* BaCuMn2O6 in C2/m, no. 12: PBE volume 14.0 Å^3/atom
* MgNiRh2B in P4/mbm, no. 127: r²SCAN ρ_calc 8.24 g/cm^3, energy above the lowest-energy combination of other phases 16 meV/atom, energy of cohesion 5.15 eV atom⁻¹, electronic density of states at the Fermi level N(EF) 0.41 per eV per atom
* NiCrOF5 in Pc: r2SCAN+U+rVV10 ρ_calc 4.02 g/cm^3, energy above the lowest-energy combination of other phases 125 meV/atom
* CsKV2Cl6 in P-6m2: r2SCAN+U formation energy from the elements -1.91 eV atom⁻¹
* CaCe2Os3Si3 in P4/nmm: r²SCAN magnetization M 0.26 μ_B/atom
* MnF3 in C2/c, no. 15: r2SCAN+U+rVV10 volume 12.0 Å^3/atom; vs lab value: volume 12.55 Å³/atom (diffraction)
* Pa2Mo2O11 in R-3m, no. 166: r2SCAN+D4 magnetization M 0.00 μ_B/atom
* Mn2(CO3)(SeO3) in Pc, no. 7: r2SCAN+U maximum local moment m_max 4.29 μB, magnetization 0.00 T, energy change from FM to the most stable non-FM ordering -13 meV per magnetic atom
* AgAlSi2As4 in I-4, no. 82: r2SCAN+rVV10 ρ_calc 4.62 g/cm^3, energy above the lowest-energy combination of other phases 54 meV/atom, energy of cohesion 3.76 eV atom⁻¹
* YTh2SiN5 in Pna2_1, no. 33, gap: G0W0, wavelength: 589, thickness: 500: G₀W₀@r2SCAN calculated G0W0 band gap to which the spectrum is shifted 2.98 eV
* GdO(OH) in Pmn2_1, no. 31: r²SCAN formation energy from the elements -2.75 eV atom⁻¹
* PtTeCl in C2/m, no. 12: HSE06 calculated Eg (direct) 2.20 eV
* LaCuMgSe3 in Cmcm: HSEsol formation energy from the elements -1.52 eV atom⁻¹
* YRhAl in Pnma, no. 62: PBE ρ_calc 6.27 g/cm^3, energy above the lowest-energy combination of other phases -78 meV/atom, energy of cohesion 5.36 eV atom⁻¹, electronic density of states at the Fermi level N(EF) 0.61 per eV per atom
* HoNiSb2 in P4/nmm, compare: mixture: RPBE (remark: 4f levels left out) volume V from the Hammer–Hansen–Nørskov functional (RPBE) 22.82 Å^3/atom, formation energy computed using the RPBE functional -0.643 eV atom⁻¹
* LaAuSn in F-43m: r²SCAN formation energy from the elements -0.95 eV atom⁻¹